First-principles data

formula  symmetry  system  measured  method  result
W3MoSe8  P-6m2  +1% uniaxial strain along [11-20]  -  GFN1-xTB (tight binding)  V/N 19.2 Å^3/atom
Co2NiAl6  P-3m1  -  -  PBE  electronic density of states near the Fermi level (within about 0.2 eV) 0.613 states/eV per atom
hexagonal diamond Si  P6_3/mmc  (0001) biaxial strain, ε = -1.5%  unstrained Si (Fd-3m): volume = 20.02 Å³/atom (300 K, diffraction)  MACE-MPA-0 (machine-learned potential)  V/N 20.0 Å^3/atom
MgCd2Te3 (magnesium cadmium telluride)  P3m1  uniaxial strain ∥ [11-20]: -2.4%  -  PBEsol  CBM effective mass 0.09 mₑ
MnGa4 intermetallic  Im-3m  uniaxial strain ∥ [110]: -3%  -  MS2  V/N 16.8 Å^3/atom
Sn2SbS2I3  Cmcm  -  band gap = 1.5 eV (photoconductivity)  LDA  calculated energy gap 0.57 eV
In2GaSbAs2  P3m1  -  -  PET-OMAD-S (machine-learned potential)  ΔE_f -0.18 eV/atom
Cs4SnPbCl12 (cesium tin lead chloride)  P4/mmm  -  -  PET-MAD-S 1.6 (machine-learned potential)  ΔE_f -1.72 eV/atom
Cd4Zn2S3Se3  P3m1  -  -  Stillinger-Weber (force field)  bulk elastic modulus 65 GPa
CsMnAs2Te7  C2  -  -  HSE06  maximum local spin moment 3.821 Bohr magnetons
D022 TiAl3  I4/mmm  uniaxial strain ∥ [110]: -1.6%  unstrained TiAl3 (phase not stated): band gap = 0 eV (metallic, no gap)  PBE  calculated energy gap 0.00 eV
Cs2ZnBr4  Pnma  +1.5% uniaxial strain along [010]  -  PBE  CBM effective mass 0.39 mₑ